[PET-OMAD-S (machine-learned potential)] Y₄As₂S₃ (No. 187), strontium atom occupying an yttrium lattice site (Sr_Y) (10-fold site), 1 in 12: substitutional energy = 0.85 eV
[r2SCAN] Ni₃In₂Bi₂ (No. 12), (110) face, 11.9 Å film: DOS near EF (about ±0.2 eV) = 0.542 states/eV per atom
[PBEsol] Sc₃Ga₂N₅ (No. 139): computed direct band gap = 0.353 eV
[r2SCAN] SiC (No. 36), indium atom occupying a silicon lattice site (In_Si) (site 2 of 2), under +2% of biaxial strain in the (11-20) plane, 25% In (remark: doubtful): net spin magnetic moment per cell = 0.347 Bohr magnetons, maximum site-projected spin moment = 0.170 Bohr magnetons
[PBEsol] CdMnS₂ (No. 31), (100) face, 6.1 Å film: maximum site-projected spin moment = 4.221 Bohr magnetons
[r2SCAN] Co2Al (P-3m1), (11-20) surface, 7.9 Å film: net magnetization = 0.88 μ_B/atom
[PBEsol] Li₂SnN₂ (No. 164), (112̄0) face, 8.1 Å film: VBM depth below vacuum = 4.32 eV
[HSE06@PBE] CdCl₂ (No. 166), two-dimensional crystal, 3 layers: computed Eg = 4.94 eV; vs experiment: bulk CdCl2 (R-3m): band gap 6.4 eV (single crystal, near-normal-incidence reflectance)